[PBEsol] C15 HfNi2 in Fd-3m (remark: without LO-TO splitting): maximum zone-center phonon frequency (no LO-TO splitting) = 360 1/cm
[TASK] rock-salt BaTe: theoretical bandgap energy = 2.84 eV
[PBEsol] L11 PtCu in R-3m, +1% biaxial strain in the (0001) plane (remark: without LO-TO splitting): maximum zone-center phonon frequency (no LO-TO splitting) = 248 1/cm
[r2SCANh] InP, at 4 GPa: theoretical minimum direct band gap = 1.926 eV [measured: InP (F-43m): band gap = 1.3 eV (p-type)]
[PBEsol] AlB2-type HfB2, -2.4% [0001] uniaxial strain: c-axis resistivity–mean free path product = 25.48 10⁻¹⁶ Ω m², ΔE vs. the undeformed cell = 7.443 meV atom⁻¹, uniaxial stress σ (positive in tension) = -10.31 GPa
[PBEsol] α-Sn in Fd-3m (remark: without LO-TO splitting): maximum zone-center phonon frequency (no LO-TO splitting) = 183 1/cm [measured: Sn (diamond cubic (alpha-Sn), Fd-3m): highest zone-centre phonon = 198 cm⁻¹ (film, 300 K, Raman spectroscopy)]
[RPBE] ScGaN2 in P3m1, trigonal, at 10 GPa: volume per atom = 12.6 Å3/atom
[PBEsol] VSi3 in I4/mmm, tetragonal: volume per atom = 12.7 Å3/atom
[PET-MAD-S 1.6 (machine-learned potential)] rock-salt MgS: volume per atom = 17.6 Å3/atom [measured: volume = 17.61 Å³/atom (diffraction)]
[PBEsol] C15 ZrMo2 in Fd-3m, cubic, -2.4% equibiaxial strain in (001): phonon-induced electrical resistivity parallel to the basal plane at room temperature = 13.23 micro-ohm cm, c-axis electron-phonon resistivity at room temperature = 11.73 micro-ohm cm, total EPC strength λ = 0.292, electronic mean free path ℓ at room temperature = 9.612 nm
[AM05] Rb2PtGe2 in P-3m1, trigonal: heat of formation = 0.00 eV per atom
[PBEsol] zinc-blende CdS in F-43m, at 4 GPa: directionally averaged hole effective mass (harmonic mean) = 0.282 m_e, Hill-averaged shear modulus GH = 14.51 GPa, Young's modulus E in the Hill approximation = 41.05 GPa, stiffness matrix element C11 = 89.76 GPa, stiffness matrix element C12 = 74.78 GPa [measured: CdS (P63mc) at ambient pressure: hole mass = 0.8 m_e (density-of-states), Young's modulus = 42 GPa; CdS (hexagonal, P63mc) at ambient pressure: shear modulus = 15 GPa (293 K, polycrystal average from single-crystal data)]
[PW91] α-GeTe in R3m, rhombohedral, -1% equibiaxial strain in (0001): volume per atom = 27.7 Å3/atom [measured: unstrained GeTe (Fm-3m): volume = 27.16 Å³/atom (diffraction)]
[HSE03] 3R-CuAlO2: theoretical minimum direct band gap = 3.783 eV
[PET-OMAD-S (machine-learned potential)] Cs3KH4 in Pm-3m, cubic: θD from elastic constants = 168.9 K
[PBE] antifluorite K2Te: volume per atom = 46.6 Å3/atom [measured: volume = 45.15 Å³/atom (diffraction)]
[PBEsol] InAlN2 in P3m1, trigonal, -1.2% equibiaxial strain in (10-10): Hill-averaged shear modulus GH = 74.60 GPa, Young's modulus E in the Hill approximation = 195.6 GPa, ΔE vs. the undeformed cell = 3.737 meV atom⁻¹, mean in-plane stress σ∥ (positive = tensile) = -3.837 GPa, Poisson's ratio νH in the Hill approximation = 0.311
[PBE] pyrite FeS2 in Pa-3, at 20 GPa: volume per atom = 12.0 Å3/atom [measured: FeS2 (Pa-3) at ambient pressure: volume = 13.24 Å³/atom (diffraction)]
[PBEsol] hexagonal La2O3, -2.4% [0001] uniaxial strain: cell length a = 3.934 Å, unit cell dimension c = 5.900 Å, ρ_calc = 6.841 g/cm^3, average nearest-neighbor distance = 2.424 Å, shortest center-to-vertex distance in the O coordination polyhedron = 2.359 Å, maximum distance from O to its first-shell neighbors = 2.687 Å [measured: unstrained La2O3 (P-3m1): density = 6500 kg/m³, or 6.5 g/cm³; unstrained La2O3 (hexagonal A-type, P-3m1): a = 3.938, c = 6.128 Å]
[LDA] half-Heusler HfPtGe: low-frequency dielectric constant = 19.9
[PBE] Pd, at 20 GPa: volume per atom = 14.0 Å3/atom [measured: Pd (Fm-3m) at ambient pressure: volume = 14.71 Å³/atom (diffraction)]
[r²SCAN] MoPt in Pmma, orthorhombic, +0.75% equibiaxial strain in (010): N(E) within ~0.2 eV of EF = 0.621 states/eV per atom, ⟨vF⟩ = 4.240 10⁵ m/s, ħω_p (directional average) = 5.287 eV, direction-averaged ρλ = 9.959 10⁻¹⁶ Ω m², ΔE vs. the undeformed cell = 3.302 meV atom⁻¹, mean in-plane stress σ∥ (positive = tensile) = 4.647 GPa
[PBEsol] tetragonal rutile SnO2, at 4 GPa: theoretical bandgap energy = 1.05 eV [measured: SnO2 (P42/mnm) at ambient pressure: band gap = 3.64 eV]
[PET-MAD-S 1.6 (machine-learned potential)] LaRuGa in P4/nmm, tetragonal: heat of formation = -0.60 eV per atom
[PET-OMAD-S (machine-learned potential)] Pb2TeS in P4/mmm, tetragonal (remark: doubtful: the cell and its end members may not have kept one structure): enthalpy of mixing ΔH_mix from the Fm-3m end members PbTe and PbS = 78.81 meV atom⁻¹
[r²SCAN] Ta2RuCu in P4mm, tetragonal: volume per atom = 15.3 Å3/atom
[r²SCAN] L12 Pt3In in Pm-3m, cubic, -1% equibiaxial strain in (001): basal-plane ρλ = 9.249 10⁻¹⁶ Ω m², c-axis resistivity–mean free path product = 10.04 10⁻¹⁶ Ω m², ΔE vs. the undeformed cell = 2.740 meV atom⁻¹, mean in-plane stress σ∥ (positive = tensile) = -2.725 GPa
[MACE-MPA-0 (machine-learned potential)] LiMg2P2 in I4/mmm, tetragonal (remark: without LO-TO splitting): maximum zone-center phonon frequency (no LO-TO splitting) = 320 1/cm
[PBEsol] MgO in Fm-3m: longitudinal acoustic velocity (polycrystalline average) = 9.611 km/s, vt (polycrystal) = 5.964 km/s, θD from elastic constants = 930.0 K [measured: longitudinal speed of sound = 9.7 km/s (periclase, 298 K, VRH aggregate from single-crystal moduli), transverse speed of sound = 6.046 km/s (rock salt, 298 K, Hill average from single-crystal constants, ultrasonic pulse), Debye temperature = 942 K (periclase)]
[GFN1-xTB (tight binding)] graphite (C) in P6_3/mmc, hexagonal, +1.2% equibiaxial strain in (0001): volume per atom = 8.7 Å3/atom [measured: unstrained C (P63/mmc): volume = 8.82 Å³/atom (diffraction)]
[PBEsol] zinc-blende BP in F-43m, -0.5% uniaxial strain along [111]: min. optical phonon freq. at Γ (imag. as negative) = 813.6 1/cm, isotropic average of the lattice thermal conductivity tensor at room temperature = 517.6 W m-1 K-1, κL (⊥ c, 300 K) = 511.3 W m-1 K-1, c-axis κ_lat at room temperature = 530.3 W m-1 K-1, isotopically pure lattice thermal conductivity κ_pure at room temperature, averaged over x, y and z = 581.1 W m-1 K-1 [measured: unstrained BP (F-43m): thermal conductivity = 350 W/(m K) (300 K); unstrained BP (zincblende, F-43m): thermal conductivity = 4.6 W/(cm K)]
[PBEsol] Si4GeC3 in P-43m: enthalpy of mixing ΔH_mix from the F-43m end members SiC and SiGe = 396.9 meV atom⁻¹